Simulation summary

HSE06 predicts that YBi2O4Cl in P4/mmm has a computed band gap of 2.36 eV. Experiment gives it a band gap of 2.5 eV (powder, diffuse reflectance).
HSE06 predicts that Li2BaSrF6 in Fm-3m has a computed band gap of 9.09 eV.
HSE06 predicts that Au2HgAs2 in Cmcm has a computed band gap of 0.36 eV.
DD-r2SCANH with spin-orbit coupling predicts that KAgTe in P4/nmm has a computed band gap of 1.94 eV.
r2SCAN gives SrMg3Ge in I4mm a computed band gap of 0.00 eV.
GW (G0W0@HSE06) gives LiBeSi2P in P3m1 (start: HSE06) a computed band gap of 1.60 eV.
HSE06 gives BaCaGe in P4/nmm a computed band gap of 0.42 eV.
HSE06 gives TlInSe2 in R-3m a computed band gap of 0.51 eV. When TlInSe2 (I4/mcm) is measured, the band gap is 1.18 eV (300 K, optical absorption edge).
GW (G0W0@r2SCAN) gives wurtzite CdTe in P63mc a computed band gap of 1.78 eV. When CdTe (P63mc) is measured, the band gap is 1.47 eV (film, UV-Vis absorption).
r2SCAN+rVV10 predicts that KNa(BH4)2 in R-3m has a computed band gap of 6.25 eV.
HSE06 gives LiBF3(BF4) in P3 a computed band gap of 9.84 eV.
HSE06 gives KBi2InO6 in R3 a computed band gap of 1.77 eV.
vdW-DF-cx gives Pb2SnCl6 in P-62m a computed band gap of 2.18 eV.
GW (G0W0@r2SCAN) gives LiCaAcN2 in P3m1 a computed band gap of 2.76 eV.
r2SCAN+rVV10 gives GaS in C2/m a computed band gap of 2.16 eV. When GaS (beta polytype, hexagonal, P63/mmc) is measured, the band gap is 2.59 eV (77 K).
rev-vdW-DF2 gives Ca2Cu3O5 in Cmmm a computed band gap of 0.00 eV.